YSc2Al2N5 (yttrium scandium aluminum nitride) (R3m, #160), biaxially strained by -1% in the (0001) plane
functional: DFT-PBEsol
remark: doubtful: the gap is so narrow that the bands may be crossed or inverted
calculated band gap: 0.07 eV

CsMgBr3 (P63/mmc)
functional: HSE06@PBE
calculated band gap: 5.19 eV

GeSe, two-dimensional (2D) nanosheet, biaxial in-plane strain ε = +1.5%
functional: HSEsol
calculated band gap: 1.38 eV

Li7NbO6 (lithium niobium oxide) (R3, #146), biaxially strained by -2% in the (0001) plane
functional: HSE06@PBE
calculated band gap: 5.88 eV

AgCuS (silver copper sulfide) (Cmcm, #63), biaxially strained by -1.2% in the (010) plane
functional: DFT (LDA)
remark: doubtful: it relaxed to a cell whose proportions differ from the given one's by over 8%
calculated band gap: 0.75 eV
expt.: unstrained AgCuS (room-temperature orthorhombic (beta), Cmc21): band gap = 1.25 eV (powder, 300 K, diffuse reflectance)

sapphire (Al2O3), under 5 GPa
functional: DFT-r2SCAN
calculated band gap: 7.31 eV
expt.: Al2O3 (α (sapphire), R-3c) at ambient pressure: band gap = 8.8 eV

Hf2ZrNbS8 (hafnium zirconium niobium sulfide) (P-3m1, #164)
functional: DFT-r2SCAN
calculated band gap: 0.00 eV

ScAlO3 (scandium aluminum oxide) (R3, #146)
functional: DFT-PBE
calculated band gap: 4.56 eV

TaNbO5 (tantalum niobium oxide) (Pmn2_1, #31), -3% strain applied along the [001] axis
functional: DFT-r2SCAN
calculated band gap: 2.73 eV

tetragonal PtS, biaxially strained by -0.75% in the (001) plane
functional: WC+SOC
calculated band gap: 0.42 eV
expt.: unstrained PtS (P42/mmc): band gap = 0.64 eV (thermal gap)

In4Sb2AsP (P-42m)
functional: DFT-r2SCAN
calculated band gap: 0.00 eV

WTa3Se4Te4 (P3m1, #156)
functional: DFT (LDA)
calculated band gap: 0.00 eV

HfPbPBr, two-dimensional (2D) nanosheet
functional: DFT-PBE
calculated band gap: 0.00 eV

LaScAl2O6 (lanthanum scandium aluminum oxide) (Imm2, #44), biaxially strained by +4.5% in the (010) plane
functional: DFT-r2SCAN
calculated band gap: 4.05 eV

zinc-blende InP (F-43m)
functional: DFT-HSE06
calculated band gap: 1.25 eV
expt.: band gap = 1.41 eV (zincblende, 0 K)

intermetallic Li3Zn (Fm-3m, #225)
functional: DFT-PBE
calculated band gap: 0.00 eV

YBiGa2O6 (yttrium bismuth gallium oxide) (R3, #146)
functional: BLYP
calculated band gap: 2.27 eV

InGaAl2N4 (indium gallium aluminum nitride) (Pm, #6), biaxially strained by +2% in the (001) plane
functional: PBE+D3
calculated band gap: 1.50 eV

HfZrN2O (Cm, #8), biaxially strained by +4.5% in the (010) plane
functional: DFT-PBEsol
calculated band gap: 1.67 eV

SnMo3Se2Te6 (Imm2, #44)
functional: DFT (LDA)
calculated band gap: 0.00 eV

ordered Sn0.25Si0.25Ge0.5 (P3m1, #156), +3.6% strain applied along the [1-100] axis
functional: DFT (LDA)
calculated band gap: 0.00 eV

ordered Ga0.5Al0.5N (P3m1, #156)
functional: DFT (LDA)
calculated band gap: 2.71 eV

MgHg2S2Se (P3m1, #156)
functional: DFT-PBE
remark: doubtful: the gap is so narrow that the bands may be crossed or inverted
calculated band gap: 0.13 eV

demicheleite-(Br) (BiSBr) (Pnma), -1% biaxial strain in the (010) plane
functional: r²SCAN+D4
calculated band gap: 2.25 eV
expt.: unstrained BiSBr (Pnma): optical gap = 1.96 eV (optical absorption)